Calculated properties

r2SCAN predicts that Hf2NiGe2(010) (C2/m) (5.9 Å thick film) has a N(E) within ~0.2 eV of EF of 0.777 states/eV per atom. In the lab, Ba2BiTaO6 (R-3) shows a band gap of 3.2 eV (film, 40 nm, optical absorption). LDA gives Ba2BiTaO6 (R-3) a theoretical widest DOS gap near the Fermi level EF of 2.519 eV and a theoretical HOMO-LUMO gap of 2.519 eV. r2SCAN predicts that tin incorporated on the gallium sublattice in LaZrNi4Ga2 (P-6m2) (substitution level 1/8) has a cell parameter a of 4.152 angstrom, a unit cell dimension c of 8.770 angstrom, an average distance from the impurity site to the 6 nearest atoms of 2.550 angstrom and a per-atom volume change ΔV/V0 of 1.357 %. HSE06 gives Hf2TiN(010) (Immm) (4.1 Å thick film) a theoretical band gap of 0.00 eV. HSE12s predicts that Zr substituting for W in WPt2 (Immm) (1 in 9) has a N(E) within ~0.4 eV of EF of 0.391 states/eV per atom. PET-OMat-S (machine-learned potential) predicts that In3Al2Sb5(11-20) (R3m) (9.0 Å thick film) has a surface energy γ of 0.40 J/m². HISS predicts that SrCaAg2As2(11-20) (P-3m1) (11.1 Å thick film) has an E_vac − E_CBM of 3.39 eV. HSE06 predicts that a neutral N interstitial in La5Ag2Sb (I4/mcm) (32-atom cell) has a N(E) within ~0.4 eV of EF of 0.907 states/eV per atom.